DFT results

Crystal, Space group, System, Functional, Volume [Å³/atom], lab value
Li2CuO2, C2/c, -1.5% uniaxial strain along [100], SevenNet-0 (machine-learned potential), 11, unstrained Li2CuO2 (Immm): volume = 9.85 Å³/atom (diffraction)
tetragonal ZrAl, "P4/mmm, no. 123", uniaxial strain ∥ [001]: +0.8%, EAM (force field), 21, -
monoclinic AgCuPdSn, "Pm, no. 6", "(100) biaxial strain, ε = +2.4%", GGA-PBEsol, 16, -
Hg2SeTe, R3m, -, PET-MAD-S 1.6+D3(BJ) (machine-learned potential), 32, -
L11 PtCu, -, -, LDA, 13, -
LiNbCl6, R-3, -2.4% uniaxial strain along [0001], vdW-DF, 25, -
monoclinic Ag11CuSn4, "Pm, no. 6", "(001) biaxial strain, ε = -1%", GGA-PBE, 19, -
trigonal Pb3HfTi2O9, "P-3m1, no. 164", "(10-10) biaxial strain, ε = -3%", GGA-PBE, 13, -
SiC, P3m1, -, GGA-PBEsol, 10, "SiC (24-layer polytype, R3m): volume = 10.37 Å³/atom (diffraction)"
rhombohedral In2Al5P2As5, "R3m, no. 160", -, PBE+D3, 24, -
monoclinic Co2TiAl4, "Cm, no. 8", uniaxial strain ∥ [001]: -0.75%, r²SCAN, 13, -
orthorhombic NbCl2I2, "Immm, no. 71", -, PET-OMat-S+D3(BJ) (machine-learned potential), 30, -
orthorhombic LaCo2BP, "Cmcm, no. 63", -, GGA-PBE, 14, -
rocksalt HfN, -, -, PBE+SOC, 12, volume = 11.53 Å³/atom (diffraction)
wurtzite BeS, -, -, MACE-MPA-0 (machine-learned potential), 15, -
rocksalt SnS, "Fm-3m, no. 225", -, LDA, 23, volume = 24.39 Å³/atom (diffraction)
AgSbSe2, R-3m, -, GGA-PBEsol, 23, -
zinc-blende SiGe, F-43m, at 4 GPa, vdW-DF-C09, 21, -
Cd2TeSe, P-4m2, -3% biaxial strain in the (001) plane, PW91, 32, -
rhombohedral Mg2ZrSiO6, "R3, no. 146", -, GGA-PBE, 10, -
rhombohedral NiBr3, "R-3, no. 148", -, rev-vdW-DF2, 24, -
Cu, Fm-3m, -, GFN1-xTB (tight binding), 14, volume = 11.50 Å³/atom (diffraction)
monoclinic AlPS2Te2, "C2, no. 5", -, PET-OMAD-S+D3(BJ) (machine-learned potential), 26, -
orthorhombic Ti4CN3, "Cmmm, no. 65", uniaxial strain ∥ [001]: +0.8%, MACE-MPA-0 (machine-learned potential), 10, -
monoclinic TaVNb2O10, "Cm, no. 8", P = 5 GPa, GGA-PBEsol, 13, -
W2N, R-3m, -, PET-OMAD-S (machine-learned potential), 12, -
monoclinic RbNaH2O2, "Pm, no. 6", uniaxial strain ∥ [001]: -1%, SevenNet-0 (machine-learned potential), 17, -
tetragonal HfV3, "P4/mmm, no. 123", -, PET-OMat-S (machine-learned potential), 16, -
rhombohedral Mg3ZnO4, "R-3m, no. 166", -, rigid-ion Morse (force field), 9, -
MoP, P63/mmc, -, PET-MAD-S 1.6 (machine-learned potential), 14, MoP (P-6m2): volume = 14.35 Å³/atom (diffraction)
orthorhombic BaCa2Sb2, "Cmc21, no. 36", -, GGA-PBE, 37, -
trigonal SnSiGe2, "P3m1, no. 156", -, GFN1-xTB (tight binding), 25, -